DFT results

crystal	space group	method	calculated VBM–CBM gap [eV]	expt.
ordered Cd0.8Hg0.2Te	#160	HSE06	1.0	Cd0.8Hg0.2Te (alloy, F-43m): band gap 1.05 eV (300 K, optical transmission)